Simulation summary

YSc₂InN [P4/mmm] | BLYP | cell volume per atom 20 Å3/atom
C₁₀H₁₀O₄S₂ [P-1], pressurized to 4 GPa | SCAN | m_e* 1.34 m_0
MgLa₂Co₂ [Cmmm], +2.4% [001] uniaxial strain | BEEF-vdW | net spin moment 0.3 μB/atom
Ti₄AlCN₂ [P-6m2] | SCAN | density of states N(E) averaged over approximately E_F ± 0.2 eV 0.399 states/eV per atom
Ag₆O₂ClBr [Cmmm] | WC (remark: doubtful: it includes the strain energy of another functional's geometry) | ΔE_f -0.1 eV per atom
SrCu₂O₂ [I4₁/amd], +1% (110) biaxial strain | rigid-ion Morse (force field) (remark: doubtful: it relaxed to a cell whose proportions differ from the given one's by over 8%) | E_strained − E_unstrained 1.087 meV/atom | mean biaxial stress (tension positive) 1.255 GPa
Mg2CdZnTe4 [C2] | HSE06 | energy per atom referenced to the P-4m2 atomic arrangement -2.531 meV/atom
SrP [P6₃/mmc], initial structure: NiAs type | PBEsol | ΔE_f -0.6 eV per atom
Be₆CdHgSe₈ [F-43m] | TPSSh | calculated smallest direct gap 2.619 eV | median optical transition energy E_med 6.829 eV
RbMgAuTe₂ [Cmme] | PET-MAD-S 1.6 (machine-learned potential) | polycrystalline shear modulus in the Voigt-Reuss-Hill approximation 5.98 GPa | Young's modulus E in the Hill approximation 16.18 GPa | Poisson's ratio (Hill) 0.352 | longitudinal acoustic velocity (polycrystalline average) 2.186 km s⁻¹ | polycrystalline transverse sound velocity 1.045 km s⁻¹ | elastic-constant Debye temperature T_D 108.0 K
CoMoAs₂ [P6₃/mmc] | r²SCAN | cell volume per atom 15 Å3/atom
VTa2Se4 [C2/m] | PBEsol | density of states N(E) averaged over approximately E_F ± 0.2 eV 0.470 states/eV per atom | spin polarization near the Fermi level 23.69 % | maximum spin magnetic moment on a single atom 1.914 Bohr magnetons
V₃Ti₂Se₇Te₃ [P3m1] | r2SCAN+rVV10 | net spin moment 0.2 μB/atom
Zr₂WVS₈ [Pmm2] | HSE06+D3(BJ) | maximum spin magnetic moment on a single atom 1.124 Bohr magnetons
Sn₂BiScSe₂S₃ [Cm], +3.6% (001) biaxial strain | PBEsol | m_h* (harmonic average over directions) 0.274 m_0 | E_strained − E_unstrained 20.52 meV/atom | mean biaxial stress (tension positive) 3.377 GPa
KMoOsO₆ [P312], constrained to the KCrOsO₆ lattice | LDA+U | net spin moment 0.2 μB/atom
PbSn₂S₃ [P-3m1], constrained to the PbSn₂Se₃ lattice | r²SCAN | calculated smallest direct gap 0.310 eV
La₂GeBr₂ [P-3m1], shear strain of +1.12% between the [1-100] and [11-20] directions | LAK (remark: doubtful) | m_e* 0.38 m_0
Mg4Sn3S7 [Imm2] | r²SCAN | m_h* (harmonic average over directions) 0.312 m_0
Al₂TeS₄ [C2/m] | PET-OMat-S+D3(BJ) (machine-learned potential) | cell volume per atom 22 Å3/atom
Ti₂WMoCo₈ [P3m1], pressurized to 1.5 GPa | EAM (force field) | cell volume per atom 13 Å3/atom
C6Cl6 [P21/c], +1% biaxial strain in the (100) plane, other dimensions held | DD-PBE0 | calculated smallest direct gap 6.178 eV
Ba2ZrSnO6 [P4/mmm] | HISS | calculated smallest direct gap 6.391 eV [lab value: BaZr0.5Sn0.5O3 (alloy, Pm-3m): band gap 4.2 eV (UV-vis diffuse reflectance at room temperature)]
Fe₆GaGe [P4/mmm], +3% (001) biaxial strain | WC | density of states N(E) averaged over approximately E_F ± 0.2 eV 0.529 states/eV per atom | spin polarization near the Fermi level -62.93 % | maximum spin magnetic moment on a single atom 2.432 Bohr magnetons | E_strained − E_unstrained 9.299 meV/atom | mean biaxial stress (tension positive) 3.504 GPa
CaBiPO₆ [P312] | PBEsol | static dielectric constant ε_0 13
elemental selenium [C2/c] | TASK | m_h* (harmonic average over directions) 0.687 m_0 [lab value: Se (trigonal, P3121): hole mass 1.4 m_e (density-of-states)]
Zr₂TiPtSe₈ [P2/m], pressurized to 2 GPa | N12 (remark: doubtful: the average over energy may be far from the value at the Fermi level itself, and can even change the other way) | density of states N(E) averaged over approximately E_F ± 0.4 eV 0.276 states/eV per atom
bismuth tungsten oxide [Aea2], -3% (001) biaxial strain | HSE06 | m_e* 1.18 m_0
Sc₂PdSb₃ [P-4m2], -1.5% (001) biaxial strain | PBEsol | cell volume per atom 22 Å3/atom
LiTi₂C [R-3m] | MS0 | density of states N(E) averaged over approximately E_F ± 0.2 eV 0.578 states/eV per atom | mean Fermi velocity ⟨v_F⟩ 2.746 10⁵ m/s | spin polarization near the Fermi level -50.78 % | maximum spin magnetic moment on a single atom 0.229 Bohr magnetons
MgWN2 [P63/mmc], +2% biaxial strain in the (0001) plane, other dimensions held | HSE06 | average nearest-neighbor distance 2.147 Å | minimum first-shell coordination distance d_min of Mg 2.178 Å | longest Mg–X distance (X = first-shell neighbor) 2.178 Å
Ag₂Co₃ [I4/mmm] | PBEsol | density of states N(E) averaged over approximately E_F ± 0.2 eV 1.178 states/eV per atom | spin polarization near the Fermi level -74.64 % | maximum spin magnetic moment on a single atom 1.696 Bohr magnetons